First-principles data

At the LDA level, β-GaSe [P63/mmc] shows an average volume per atom of 23.5 Å³/atom. Experiment gives it a volume of 24.13 Å³/atom (diffraction). According to PBEsol, LaRu₃SiSb [P6̄m2] (uniaxial [11̄00] strain of -0.8%) has an average volume per atom of 18.0 Å³/atom. According to PBEsol, cubic perovskite CsSrF₃ (remark: doubtful) has an average volume per atom of 21.3 Å³/atom. At the PBE level, TiSi2O6 [C2] shows an average volume per atom of 15.3 Å³/atom. At the r2SCAN level, hcp La shows an average volume per atom of 38.3 Å³/atom. As measured, La (Fm-3m) has a volume of 37.13 Å³/atom (diffraction). At the LDA level, Sn2OF2 [C2/m] (-1% biaxial strain in the (001) plane) shows an average volume per atom of 16.8 Å³/atom. In the lab, unstrained Sn2OF2 (C2/m) shows a volume of 18.87 Å³/atom (diffraction). At the PBE level, Y₂Co₃Si₅ [C2/c] shows an average volume per atom of 14.8 Å³/atom. At the r2SCAN level, NaAlSi [P4/nmm] (biaxially strained by +1% in the (110) plane) shows an average volume per atom of 20.9 Å³/atom. When unstrained NaAlSi (P4/nmm) is measured, the volume is 21.03 Å³/atom (diffraction). At the PBE level, CdNiO2 [R-3m] shows an average volume per atom of 11.4 Å³/atom. At the PBEsol level, AgNbO₃ [Fd3̄m] shows an average volume per atom of 14.3 Å³/atom. In the lab, AgNbO3 (Pbcm) shows a volume of 12.15 Å³/atom (292 K, diffraction). At the PBEsol level, TiVSi₄ [Amm2] (biaxially strained by -1.2% in the (010) plane) shows an average volume per atom of 13.1 Å³/atom. At the PBE level, BaMgSe₂O₇ [Ama2] shows an average volume per atom of 13.7 Å³/atom. According to PET-OMAD-S (machine-learned potential), MnWCoNi [Fmmm] (biaxially strained by +0.75% in the (001) plane) has an average volume per atom of 11.6 Å³/atom. According to PBE, In₂PN [P4̄m2] (external pressure of 2 GPa) has an average volume per atom of 20.4 Å³/atom. According to r2SCAN, alpha-MoSi2 [I4/mmm] has an average volume per atom of 13.4 Å³/atom. Experiment gives it a volume of 13.42 Å³/atom (diffraction). At the PET-MAD-S 1.6 (machine-learned potential) level, TiSiO4 [Cmmm] (+1% biaxial strain in the (010) plane) shows an average volume per atom of 9.2 Å³/atom.